Simulation summary

Cs1 Er1 O12 P4 (space group P21/c)
functional: r2SCAN meta-GGA
mean atomic volume: 13.4 Å³/atom

Mg1 Ni2 Sc2 (space group P4/mbm)
functional: r2SCAN meta-GGA
mean atomic volume: 17.1 Å³/atom

B1 Pd4 (space group C2/c)
functional: r2SCAN meta-GGA
mean atomic volume: 13.6 Å³/atom

Ag3 I1 S3 Te1 (space group R3m)
functional: r2SCAN+rVV10
mean atomic volume: 26.1 Å³/atom

Ba3 Nb1 O9 V2 (space group Cm)
functional: r2SCAN+U
mean atomic volume: 13.0 Å³/atom

Cu1 F6 Rb2 (space group I4/mmm)
functional: r2SCAN meta-GGA
mean atomic volume: 16.7 Å³/atom

La2 Ni1 Sr1 (space group C2/m)
functional: r2SCAN meta-GGA
mean atomic volume: 37.8 Å³/atom

PtZnSi (space group Pnma)
functional: r2SCAN meta-GGA
mean atomic volume: 14.8 Å³/atom

Cs2PuI2Cl4 (space group C2/m)
functional: r2SCAN+rVV10
mean atomic volume: 36.9 Å³/atom

Ca1 Cu1 Mg3 (space group Cmmm)
functional: r2SCAN meta-GGA
mean atomic volume: 23.0 Å³/atom

B1 Ta2 (space group I4/mcm)
functional: r2SCAN meta-GGA
mean atomic volume: 13.6 Å³/atom
experiment: volume = 13.56 Å³/atom (diffraction)

BaCd2O3 (space group Pmmn)
functional: r2SCAN meta-GGA
mean atomic volume: 16.1 Å³/atom